| Crystal | Symmetry | Method | Result | measured |
|---|---|---|---|---|
| rock-salt lanthanum monotelluride | - | vdW-DF-cx | length of lattice vector a 6.406 Å | a = 6.41 Å (rock-salt) |
| antifluorite magnesium germanide | Fm-3m, #225 | DFT (PBEsol) | V/N 21.5 Å³ per atom | - |
| potassium metal | Im-3m, #229 | DFT-LDA | length of lattice vector a 5.042 Å | a = 5.321 Å (bcc, 293 K) |
| CsO6ScSe2 | Pnma, #62 | HSE06+D3 | length of lattice vector a 17.346 Å; b-axis lattice constant 5.595 Å; unit-cell parameter c 6.870 Å | a = 17.48, b = 5.604, c = 6.992 Å (298 K, diffraction, on the paper's own axes) |